DFT results

Compound, Symmetry, System, Functional, Remark, Average volume per atom [A^3/atom], experiment
C2 Cs1 Cu1, No. 123, -, LDA+SOC, -, 26, -
Br1 C1 Ca2 I1 N2, No. 8, -, optB86b-vdW, doubtful: it relaxed to a cell whose proportions differ from the given one's by over 8%, 22, -
AlB2-type MgB2, P6/mmm, -, PET-OMAD-S (machine-learned potential), -, 9, volume = 9.68 Å³/atom (diffraction)
In1 Pt2 W1, No. 123, -, LDA, -, 16, -
B2 Ga2 N1 Sr1, No. 139, -, MS2, -, 13, -
Ag1 F4 La1, No. 123, -, PBEsol, -, 16, -
As1 P3 Se2 Te2 Zr4, No. 1, -, r2SCAN, -, 21, -
B7 N5 P2, No. 119, -, PET-OMat-S+D3(BJ) (machine-learned potential), -, 7, -
B2 ScZn, No. 221, -, rev-vdW-DF2, -, 19, volume = 18.80 Å³/atom (diffraction)
ordered Cd0.6Hg0.4Se0.2Te0.8, No. 119, -, r2SCAN+rVV10, -, 33, -
As2 Ba3, No. 164, -, PET-OMAD-S (machine-learned potential), -, 37, -
Nb2VAu, P4/mmm, -, r2SCAN, -, 17, -
ordered In0.25Al0.75Sb, No. 121, -, PBEsol, -, 30, -
ordered CuGaSe0.5S0.5Te, No. 5, -, PBEsol, -, 23, -
Li2 Ta3, No. 139, -, r2SCAN, -, 18, -
Au1 Si2 Sr1 Zn1, No. 22, -, r2SCAN+rVV10+SOC, -, 19, -
Co1 Ir1 W2, No. 123, -, PBEsol, -, 14, -
Mo2 S5 Te1 W1, No. 8, -, r2SCAN+D3(BJ), -, 19, -
ordered Cd0.5Zn0.5Se0.25Te0.75, No. 25, -, r2SCAN, -, 30, -
Au1 La1 Pt2, No. 123, -, PET-OMAD-S (machine-learned potential), -, 19, -
Au1 Fe2 Zn1, No. 123, -, r2SCAN, -, 14, -
Nb1 Os1 P1, No. 216, -, r2SCAN, -, 17, -
As3 Nb3 P2 Sb1 Ta3, No. 5, -, optPBE-vdW, -, 18, -
NbCoMo4, Cmm2, +1.6% biaxial strain in the (001) plane, r2SCAN, -, 15, -
CuIr3, Cmmm, -2.4% uniaxial strain along [100], optB88-vdW, -, 14, -
VNb3, P4/mmm, -, r2SCAN, -, 17, -
Al5 C3 N1, No. 186, -, PET-MAD-S 1.6+D3(BJ) (machine-learned potential), -, 11, volume = 11.22 Å³/atom (diffraction)
CuPbAsO4, P-1, -1.5% biaxial strain in the (001) plane, PBEsol, -, 15, -
S2 Sb1, No. 5, -, HSE06+D3(BJ), -, 22, -
As1 B4 In1 Sb4, No. 160, -, BEEF-vdW, -, 21, -
Ga3 Ge1, No. 225, -, LDA, -, 18, -
Pb1 Ru1, No. 221, -, LDA, -, 17, -